First-principles data

Compound  Symmetry  System  Functional  Remark  Cell volume per atom [Å³/atom]  lab value
Sb4Se4TeS  P2/m  -0.5% biaxial strain in the (001) plane  r2SCAN+D3(BJ)  -  27  -
germanium(IV) sulfide (GeS2)  P42/nmc, no. 137  -  r2SCAN+D3(BJ)  -  22  GeS2 (I-42d): volume = 22.88 Å³/atom (diffraction)
ordered Mg0.25Hg0.75S  I-42m, no. 121  -  hybrid DFT (HSE06)  -  25  -
Al4P2AsSb  R3m, no. 160  pressure: 4 GPa  DFT (r2SCAN)  -  22  -
ZrTi2S3H3Br3  Cm, no. 8  -  HSE06+D3  -  16  -
KAuTe  P63/mmc, no. 194  -  hybrid DFT (HSE06)  -  32  volume = 30.36 Å³/atom (diffraction)
SrMg5N2Sb2  I4/mmm, no. 139  -  PET-OMat-S+D3(BJ) (machine-learned potential)  -  18  -
ditungsten nitride (W2N)  Pnnm, no. 58  -  DFT (PBEsol)  -  12  -
RbBe3ZnPAs2  Pmm2, no. 25  -  r2SCANh  -  18  -
CrMn2Ga  Fm-3m, no. 225  +1.2% equibiaxial strain in (001)  PET-OMat-S (machine-learned potential)  -  12  -
SrCaS2O8  P-3m1, no. 164  -  DFT (r2SCAN)  -  15  -
Cu  Fm-3m  -1% uniaxial strain along [001]  PET-OMAD-S (machine-learned potential)  -  11  unstrained Cu (Fm-3m): volume = 11.83 Å³/atom (diffraction)
PtCuAl  P-3m1, no. 164  -  SevenNet-0 (machine-learned potential)  -  14  -
Rb2SeCl4IBr  I4mm, no. 107  +2.4% equibiaxial strain in (110)  DFT (r2SCAN)  -  33  -
VPtSi  Pnma, no. 62  -  DFT-LDA  not the ground state; doubtful  14  -
Al2InGa2As5  Cm, no. 8  -  DFT (r2SCAN)  -  24  -
manganese gallium selenide (MnGa2Se4)  I-4, no. 82  -1.2% equibiaxial strain in (001)  DFT-LDA  -  23  unstrained MnGa2Se4 (I-4): volume = 24.76 Å³/atom (diffraction)
silver zinc tin sulfide (Ag2ZnSnS4)  I-42m, no. 121  -  CHGNet 0.3.0 (machine-learned potential)  -  24  -
GeCu  P63/mmc, no. 194  -  PET-OMat-S (machine-learned potential)  -  16  -
ScBrI2  Cm, no. 8  -  rVV10  -  41  -
CrPd2Ni3P3  Amm2, no. 38  -  SevenNet-l3i5 (machine-learned potential)  -  12  -
In3Ga2AsSb4  R3m, no. 160  -0.75% uniaxial deformation along [0001]  SOGGA  -  30  -
Sr2CrSbO6  C2/m, no. 12  -  DFT (r2SCAN)  -  12  -
1T-palladium diselenide  -  pressure: 15 GPa  PET-MAD-S 1.6 (machine-learned potential)  -  17  PdSe2 (Pbca) at ambient pressure: volume = 21.20 Å³/atom (diffraction)
CsHS3  P21, no. 4  -  TPSS  -  32  -
In5N2PAs2  Imm2, no. 44  -  DFT (PBEsol)  -  22  -
FePd2Cu  Fmmm, no. 69  -  MACE-MPA-0 (machine-learned potential)  -  14  -
InGaB3As5  Cm  -  MACE-MPA-0 (machine-learned potential)  -  18  -
In4P3Sb  Pmm2  -  DFT (r2SCAN)  -  28  -
Sr2Au  Fm-3m  -  r2SCAN+SOC  -  37  -
ordered Mg0.75Hg0.25O  Pmmm, no. 47  -  r2SCAN-L  -  11  -
Ca2BiSb2  Immm, no. 71  -  DFT (r2SCAN)  -  30  -